DFT results

Calculations on Ti2W2RuCu3 [I4mm] with LDA (VWN) yield an electronic density of states near the Fermi level (within about 0.2 eV) of 0.808 states/eV per atom.
Calculations on CoFe [P-6m2] (-1% biaxial strain in the (0001) plane) with SevenNet-l3i5 (machine-learned potential) yield a strain energy per atom of 3.458 meV/atom and a mean in-plane stress (negative in compression) of -5.426 GPa.
Experiment gives CuAl2O4 (Fd-3m) a volume of 9.40 Å³/atom (diffraction). With PET-OMat-S (machine-learned potential), we obtain for CuAl2O4 [Fd-3m] an average volume per atom of 9.7 Å³/atom.
Calculations on Mg4CuO5 [I4/m] with MACE-MPA-0 (machine-learned potential) yield a bulk modulus of 156 GPa.
With DFT-PBEsol, we obtain for rock-salt GeSe [Fm-3m] a G_H of 44.78 GPa, a Young's modulus (Voigt–Reuss–Hill average) of 109.3 GPa, a second-order elastic constant C11 of 185.5 GPa, a second-order elastic constant C12 of 4.82 GPa, a second-order elastic constant C44 of 26.82 GPa and a polycrystalline Poisson's ratio ν (Hill average) of 0.220.
Experiment gives GeHfO4 (I41/a) a volume of 10.34 Å³/atom (diffraction). With revPBE, we obtain for GeHfO4 [Cmmm] an average volume per atom of 11.5 Å³/atom.
Calculations on GeNbCSn [Pmm2] with DFT-PBEsol yield a formation energy from the elements of 0.53 eV/atom.
With DFT (LDA), we obtain for Zr4SSe5Te2 [Pm] an electronic density of states near the Fermi level (within about 0.4 eV) of 0.467 states/eV per atom.
Calculations on InAuO [Cmme] (-0.75% biaxial strain in the (001) plane) with MACE-MPA-0 (machine-learned potential) yield a strain energy per atom of 0.316 meV/atom and a mean in-plane stress (negative in compression) of -0.315 GPa.
Calculations on a 2D form of ZrSnS4 (+0.5% biaxial strain in its plane) with WC yield an ionization potential of 6.56 eV.
With DFT-PBE, we obtain for TiTaCN [P3m1] a formation energy from the elements of -0.75 eV/atom.
Calculations on Pb2TiSnO6 [P4mm] with DFT (LDA) yield a calculated bandgap energy of 2.34 eV.